Simulation summary

Formula & Symmetry & Case & Method & Remark & Result & expt. \\
\hline
HfSeTe & - & 2D sheet, biaxial strain ε$_{∥}$ = +2% & PBEsol & - & mean NN distance 2.733 Å; z$_{max}$ − z$_{min}$ of the atomic positions 3.269 Å; d$_{min}$(Te–first shell) 2.886 Å; maximum distance from Te to its first-shell neighbors 2.886 Å & - \\
AsBaCa$_{2}$P & P4mm & -1.6% isotropic strain within the (100) plane & PBE & - & unit-cell parameter c 7.114 Å; ρ$_{calc}$ 2.991 g/cm^3; mean NN distance 2.855 Å; d$_{min}$(P–first shell) 2.726 Å; maximum distance from P to its first-shell neighbors 3.015 Å; strain along the (100) plane normal 0.936 % & - \\
nickel sulfide (Ni$_{3}$S$_{4}$) & Fd$\bar{3}$m & -0.8% isotropic strain within the (001) plane & PBEsol & - & ρ$_{calc}$ 5.054 g/cm^3; mean NN distance 2.173 Å; d$_{min}$(Ni–first shell) 2.146 Å; maximum distance from Ni to its first-shell neighbors 2.253 Å; strain along the (001) plane normal 0.793 % & unstrained Ni3S4 (Fd-3m): density = 4.7 g/cm³ \\
LiSeTeY & P3m1 & - & LAK & - & average electron effective mass 0.59 m₀ & - \\
HfZr2NbN4 & R3m & +1.5% uniaxial strain along [0001] & PBEsol & - & cell length a 3.165 Å; unit-cell parameter c 31.55 Å; ρ$_{calc}$ 9.277 g/cm^3; mean NN distance 2.237 Å; d$_{min}$(Nb–first shell) 2.218 Å; maximum distance from Nb to its first-shell neighbors 2.247 Å & - \\
24R-SiC & R3m & +1.6% biaxial strain in the (10-10) plane & PBE & - & cell length a 3.096 Å; unit-cell parameter c 61.70 Å; ρ$_{calc}$ 3.087 g/cm^3; mean NN distance 1.900 Å; d$_{min}$(C–first shell) 1.900 Å; maximum distance from C to its first-shell neighbors 1.930 Å & unstrained SiC (21R, R3m): a = 3.08, c = 52.89 Å; unstrained SiC (6H, P63mc): density = 3.21 g/cm³ (calculated from cell, X-ray) \\
scandium zinc indium oxide (Sc$_{3}$Zn$_{2}$InO$_{8}$) & Cm & - & MACE-MPA-0 (machine-learned potential) & - & lowest zone-center optical phonon frequency (negative if imaginary) 82.02 cm^-1 & - \\
magnesium aluminum hafnium oxide (MgAl$_{2}$HfO$_{6}$) & Imm2 & - & PBEsol & - & volume 9.5 Å^3/atom & - \\
ordered TiS$_{1.5}$Se$_{0.5}$ & - & 2D sheet, uniaxial ε = -1% along the shortest lattice translation & PBE & - & calculated bandgap energy 0.40 eV & - \\
rock salt BrTl & - & - & r2SCAN & - & volume 37.3 Å^3/atom & BrTl (Pm-3m): volume = 31.52 Å³/atom (diffraction) \\
ordered HfS$_{0.5}$Se$_{1.5}$ & P$\bar{3}$m1 & P$\bar{3}$m1 ordered phase, 12% dissimilar pairs & PBE+D3(BJ) & - & volume 23.5 Å^3/atom & - \\
LiC & Immm & -0.75% biaxial strain in the (100) plane & PBE & - & calculated bandgap energy 3.31 eV & - \\
scandium aluminum oxide (ScAlO$_{3}$) & R32 & - & SevenNet-l3i5+D3(BJ) (machine-learned potential) & - & heat of formation -3.28 eV atom⁻¹ & - \\
HgZnTe2 & R3m & +2% biaxial strain in the (0001) plane & Stillinger-Weber (force field) & - & lowest zone-center optical phonon frequency (negative if imaginary) 44.07 cm^-1 & - \\
SnHg2S3 & Immm & - & PET-MAD-S 1.6 (machine-learned potential) & - & G$_{VRH}$ 12.74 GPa; VRH Young's modulus 35.87 GPa & - \\
ordered Ba$_{0.5}$Sr$_{0.5}$TiO$_{3}$ & P4mm & under uniaxial strain of +2.4% in the [100] direction & r²SCAN+D3(BJ) & without LO-TO splitting & highest-frequency Γ mode without LO–TO splitting 776 cm^-1 & - \\
ordered Mg$_{0.5}$Zn$_{0.5}$Se & P3m1 & +1.6% isotropic strain within the (0001) plane & PBE & - & volume 25.8 Å^3/atom & - \\
silver bismuth sulfide (Ag$_{3}$BiS$_{3}$) & R3c & - & r2SCAN & - & average electron effective mass 0.44 m₀ & - \\
η2-AlCu & - & - & AM05 & - & density of electronic states g(E) within roughly 0.2 eV on either side of the Fermi level 0.212 states/eV per atom & - \\
Pb2SbTaO6 & P4/mmm & on the lattice of Ba2SbTaO6 & r2SCAN & - & mean NN distance 2.230 Å; average of the 12 shortest interatomic distances from the Pb site 2.991 Å & - \\
Mn-Fe compound MnFe$_{3}$ & C2/m & under uniaxial strain of +1.5% in the [100] direction & LDA & - & density of electronic states g(E) within roughly 0.2 eV on either side of the Fermi level 1.643 states/eV per atom; average Fermi velocity 2.938 10⁵ m/s; strain energy 3.809 meV/atom; stress along the uniaxial loading direction (positive for tension) 8.348 GPa & - \\
GaO$_{4}$P & I$\bar{4}$ & - & PBEsol & - & lowest zone-center optical phonon frequency (negative if imaginary) 131.7 cm^-1; relative permittivity ε$_{r}$ (electronic contribution, averaged over directions) 2.489; long-wavelength refractive index n$_{∞}$ averaged over polarisation directions 1.578; birefringence n$_{∥}$ − n$_{⊥}$ relative to the optic axis 0.013 & GaO4P (P3121): electronic permittivity = 2.57 (optical); GaO4P (quartz type, P3121): refractive index = 1.603 (at 589 nm) \\
C$_{4}$SiTa$_{3}$ & P$\bar{4}$3m & - & r2SCAN & - & density of electronic states g(E) within roughly 0.2 eV on either side of the Fermi level 0.493 states/eV per atom & - \\
Ga$_{2}$Se$_{2}$Te & - & 2D sheet, keeping the Sb$_{2}$Se$_{2}$Te lattice & r2SCAN & - & mean NN distance 2.721 Å; z$_{max}$ − z$_{min}$ of the atomic positions 5.880 Å; average of the 6 shortest interatomic distances from the Ga site 2.808 Å & - \\
Sn2Ge2SeTe3 & Cm & - & PET-OMat-S (machine-learned potential) & - & G$_{VRH}$ 16.76 GPa; VRH Young's modulus 42.06 GPa & - \\
ordered W$_{0.25}$Mo$_{0.75}$O$_{2}$ & Pmm2 & - & r²SCAN+rVV10 & - & heat of formation -2.10 eV atom⁻¹ & - \\
ordered Mg$_{0.75}$Zn$_{0.25}$O & Pm$\bar{3}$m & under 15 GPa & r2SCAN & without LO-TO splitting & highest-frequency Γ mode without LO–TO splitting 590 cm^-1 & - \\
Zr-Ag-Sn compound ZrAg$_{5}$Sn$_{2}$ & Pmm2 & - & LAK & - & density of electronic states g(E) within roughly 0.2 eV on either side of the Fermi level 0.430 states/eV per atom & - \\
C$_{2}$SiTa & P6$_{3}$mc & - & LDA & - & heat of formation 0.11 eV atom⁻¹ & - \\
ordered In$_{0.25}$Ga$_{0.75}$Sb & P3m1 & - & MACE-MPA-0 (machine-learned potential) & - & K$_{0}$ 46 GPa & - \\
strontium titanium niobium oxide (Sr$_{2}$TiNbO$_{6}$) & P4/mmm & under uniaxial strain of +0.5% in the [100] direction & PW91 & - & density of electronic states g(E) within roughly 0.2 eV on either side of the Fermi level 0.201 states/eV per atom & - \\
ordered Ga$_{0.5}$Al$_{0.5}$N & Cm & +2% isotropic strain within the (001) plane & SevenNet-l3i5+D3(BJ) (machine-learned potential) & - & volume 11.2 Å^3/atom & - \\